NbCo8 (I4/mmm) by r²SCAN → volume 11.5 Å³/atom
InRuMn2 (F-43m) by GGA-PBEsol → volume 14.4 Å³/atom
BiCa4S2Cl (I4/mmm) by r²SCAN → volume 26.6 Å³/atom
CrMo2HfN4 (P3m1) by r²SCAN → volume 10.3 Å³/atom
CuAgCl6 (P312) by GGA-PBEsol → volume 20.4 Å³/atom
K2CP2 (C2/m) by GGA-PBEsol → volume 27.9 Å³/atom
Mg3Y2CuAu (C2), Amm2 order by GGA-PBEsol → volume 22.7 Å³/atom
TaHfSeTe3 (Pm) by rVV10 → volume 28.3 Å³/atom
NiCu3Ti12 (I4/mmm), uniaxially strained by +1% along [110] by GGA-PBEsol → volume 15.1 Å³/atom
VB3 (R-3m), uniaxially strained by +1.6% along [1-100] by PET-MAD-S 1.6 (machine-learned potential) → volume 7.8 Å³/atom
Zr2PdAu3Al2 (P3m1) by GGA-PBEsol → volume 17.8 Å³/atom
La2Na2SbCl5 (I4/mmm), pressurized to 0.5 GPa by rev-vdW-DF2 → volume 33.1 Å³/atom
Ga5N2P2As (F222) by PET-OMat-S+D3(BJ) (machine-learned potential) → volume 16.7 Å³/atom
V7Co (Pm-3) by GGA-PBEsol → volume 12.6 Å³/atom
AlIn5N6 (Pm) by r²SCAN → volume 14.7 Å³/atom
Mg3Cd4S2Se5 (R3m) by SevenNet-l3i5+D3(BJ) (machine-learned potential) → volume 20.8 Å³/atom
TaLaBa2O6 (R-3) by SevenNet-l3i5 (machine-learned potential) → volume 16.6 Å³/atom
NiAu6Co2 (Fmmm) by PET-OMat-S (machine-learned potential) → volume 15.7 Å³/atom
KCdCO3H (P-6m2) by PBEsol+D3(BJ) → volume 12.9 Å³/atom
Al3NiCo (Imm2), (100) biaxial strain, ε = +0.5% by PET-OMat-S (machine-learned potential) → volume 13.4 Å³/atom
ZrC12 (Fm-3m) by r2SCAN+rVV10+SOC → volume 7.1 Å³/atom
Mg2HfAu2Ga2 (R-3m) by PET-OMat-S (machine-learned potential) → volume 19.0 Å³/atom
CoCu (P-3m1), at 10 GPa by GGA-PBEsol → volume 10.4 Å³/atom
Al5Co4W (P4/mmm) by HISS (remark: doubtful) → volume 12.2 Å³/atom
CoPb2TeO6 (R-3), uniaxially strained by +2.4% along [0001] by HSE06 → volume 13.0 Å³/atom; vs measured: unstrained CoPb2TeO6 (Fm-3m): volume 12.82 Å³/atom (diffraction)
In4Al3As4Bi3 (R3m) by GGA-PBEsol → volume 29.7 Å³/atom
Zn3Cd2MgS6 (P3m1), P3m1 atomic arrangement with 29% mixed pairs by PET-MAD-S 1.6+D3(BJ) (machine-learned potential) → volume 21.6 Å³/atom
AcLi2NaP2 (P-3m1) by r²SCAN → volume 20.3 Å³/atom
NbO2 (Pa-3) by GGA-PBEsol → volume 10.6 Å³/atom; vs measured: NbO2 (I41/a): volume 11.72 Å³/atom (diffraction)
ordered Ge0.25Sn0.75Te0.25Se0.75 (Imma), Imma atomic arrangement with 42% mixed pairs by r²SCAN → volume 27.4 Å³/atom
RuAlO3 (Pm-3m) by MACE-MPA-0 (machine-learned potential) → volume 11.9 Å³/atom
TiMoCN (R3m) by LDA → volume 9.6 Å³/atom